DFT results

Crystal; Symmetry; System; Theory; Remark; Result; lab value
Mg7Cd8BeTe8Se8; P1; -; HSEsol; -; "calculated band gap including spin-orbit coupling 1.41 eV; mass density 4.85 g cm⁻³; E_compound − E_competing phases 93 meV per atom"; -
Mg2NiNb2O8; C2/c; (001) surface; r2SCAN; -; surface energy 1.2 J/m^2; -
U2Co3Al; P63/mmc; -; r2SCAN; -; "modulus of rigidity 58 GPa; tensile modulus 154 GPa"; -
Bi4Ta2O11; P-1; (101) surface; the study of adsorption in HSE06 (starting from r2SCAN's structures); -; E_ads of CO (HSE06) -0.08 eV; -
orthorhombic PbO; -; -; QSGW with the vertex; -; "fundamental gap from vertex-corrected quasiparticle self-consistent GW 3.72 eV; smallest direct gap in vertex-corrected quasiparticle self-consistent GW 3.97 eV"; "band gap 2.7 eV (β-PbO massicot, orthorhombic); PbO (P4/nmm): smallest direct gap 2.84 eV (300 K, optical absorption)"
Ca16GeV15O48; P-1; -; r2SCAN+U; -; "mass density 4.34 g cm⁻³; E_compound − E_competing phases 8 meV per atom"; -
Pd2Au; C2/c; -; r2SCAN; -; cell volume per atom 16 A^3/atom; -
orthorhombic MgGa₂GeN₄; Pmn2₁, #31; -; HSE06; -; "calculated smallest valence-to-conduction band separation at the same k-point 3.68 eV; calculated band gap including spin-orbit coupling 3.67 eV"; -
triclinic Ag₁₆Sn₇RuTe₈S₁₆; P1, #1; -; r2SCAN+rVV10; -; formation enthalpy -0.2 eV/atom; -
monoclinic CaTeO₃; P2₁, #4; -; r2SCAN+rVV10; -; formation enthalpy -2.2 eV/atom; CaTeO3 (phase not stated): formation enthalpy -1123 kJ/mol
tetragonal MnCuAl₂(102); P4/mmm, #123; -; r2SCAN; -; r2SCAN-calculated fluorine adsorption energy ΔE_F -1.45 eV; -
monoclinic SrAl₂O₄(100); P2₁/c, #14; -; r2SCAN; -; ionisation energy 4.7 eV; -
La3Pd2Cu3; Cmcm; (010) surface; r2SCAN; -; surface energy 0.9 J/m^2; -
Li2FeI4; Pnma; -; r2SCAN+rVV10; -; "mass density 4.40 g cm⁻³; E_compound − E_competing phases 38 meV per atom; cohesive energy per atom 2.89 eV/atom"; -
monoclinic Hg₇Zn₂₄GeSe₃₂; Cm, #8; -; HSE06; -; "calculated band gap including spin-orbit coupling 1.12 eV; mass density 5.86 g cm⁻³; E_compound − E_competing phases 24 meV per atom"; -
MgSc2S4; Fd-3m; (100) surface; r2SCAN; may be polar; surface energy 0.9 J/m^2; -
Mg3Ni2Si2; Pbcm; -; r2SCAN; -; magnetic moment 0.0 Bohr magnetons per atom; -
orthorhombic YIrSi; Pnma, #62; -; r2SCAN; -; "mass density 9.56 g cm⁻³; E_compound − E_competing phases -23 meV per atom; cohesive energy per atom 6.45 eV/atom; N(EF) 0.33 per eV per atom"; -
orthorhombic Co₂Ga; Pnma, #62; -; r2SCAN; -; "modulus of rigidity 68 GPa; tensile modulus 179 GPa"; -
Mn2FeSn3; Cmmm; -; r2SCAN; -; magnetic moment 0.0 Bohr magnetons per atom; -
layered LiMoO₂; R3̄m, #166; -; r2SCAN+rVV10; -; "modulus of rigidity 115 GPa; tensile modulus 287 GPa"; -
α-Ge₃N₄; -; -; the study of doping limits (r2SCAN+rVV10, against HSE06's band edges); -; "n-type doping limit below the CBM -0.20 eV; E_pin(p-type) − E_VBM 0.90 eV; higher of the two doping limits, each measured into the gap from its band edge 0.90 eV"; -
A15 Zr₃Sn(221); -; -; r2SCAN; -; WF 3.6 eV; -
Ba3La8EuF32; P1; -; PBE0; the magnetic order is undecided; "maximum atomic magnetic moment μ_max 6.82 Bohr magnetons; magnetization 0.13 T"; -